First-principles data

L12 Pt3Ga, ε_[001] = +4.5%, uniaxial | PBEsol+SOC | theoretical band gap: 0.0 eV
fluorite CdF2 in Fm-3m, +1.6% biaxial strain in the (111) plane | DFT (PBE) | theoretical band gap: 2.8 eV [lab value: unstrained CdF2 (Fm-3m): band gap = 8.0 eV (approximate value)]
Ni3AuCu2Sn2 in Pm, +2.4% biaxial strain in the (001) plane | r2SCAN meta-GGA | theoretical band gap: 0.0 eV
Chevrel-phase NdMo6Se8 | DFT (PBEsol) | theoretical band gap: 0.0 eV [lab value: band gap = 0 eV (Chevrel, a metal, no gap)]
gallium(II) sulfide in R-3m, #166, ε_[1-100] = -3%, uniaxial | GW (G0W0@PBE) | theoretical band gap: 2.3 eV [lab value: GaS (3-layer polytype, R-3m): band gap = 2.55 eV (film, room-temperature photoluminescence)]
Cs2PbSnCl6 in P4/mmm | HSE06@PBE | theoretical band gap: 2.1 eV
Fe3GaBi in R-3m, +1.6% biaxial strain in the (0001) plane | r2SCAN meta-GGA | theoretical band gap: 0.0 eV
Nb2CTi in R-3m, #166 | LAK | theoretical band gap: 0.0 eV
magnesium cadmium zinc sulfide (MgCdZn6S8) in P-42m, #111 | PBE+D3(BJ) | theoretical band gap: 2.2 eV
ScGe2SbTe5 in P3m1, +1.5% biaxial strain in the (0001) plane | rev-vdW-DF2 | theoretical band gap: 0.4 eV
stannite-type copper manganese tin sulfide, biaxially strained by +2.25% in the (001) plane | DFT (PBEsol) | theoretical band gap: 0.0 eV [lab value: unstrained Cu2MnSnS4 (stannite, I-42m): band gap = 1.59 eV (direct)]
TaVP2 in C2, +1% biaxial strain in the (001) plane | optB86b-vdW | theoretical band gap: 0.0 eV
TaCd3 in Pm-3m | DFT (PBEsol) | theoretical band gap: 0.0 eV
wurtzite lithium bromide, ε_[1-100] = -1.5%, uniaxial | GW (G0W0@PBE) | theoretical band gap: 7.4 eV [lab value: unstrained LiBr (rock salt, Fm-3m): band gap = 7.6 eV (mostly low-temperature values)]
yttrium scandium nitride (YSc2N3) in P-3m1, #164, ε_[1-100] = +0.8%, uniaxial | HSE06 hybrid DFT (remark: doubtful: the step to a band edge, which was taken from another method's bands, may not hold here) | theoretical band gap: 0.9 eV
ordered In0.5Ga1.5O3 in R-3, #148, R-3 chemical order, 12% hetero-pairs | HSE06@PBE | theoretical band gap: 3.7 eV [lab value: In0.5Ga1.5O3 (alloy): band gap = 4.55 eV (film)]